First-principles data

When AgCd2AlS4 (space group Pmn21) (+3% biaxial strain in the (001) plane) is calculated with DFT (PBEsol), the mean atomic volume is 23.5 Å³/atom.
We ran PET-OMat-S (machine-learned potential) on L10-ordered MnGa and found that its mean atomic volume is 13.5 Å³/atom.
We ran DFT (PBE) on Mg₃SnGe₂Si₂N₈ (space group P1) and found that its mean atomic volume is 12.4 Å³/atom.
When Cu3Ti-type Cu₃Sn ((001) in-plane biaxial strain of -2.4%) is calculated with r2SCAN+rVV10, the mean atomic volume is 13.7 Å³/atom. Experiment gives unstrained Cu3Sn (Pmmn) a volume of 14.05 Å³/atom (diffraction).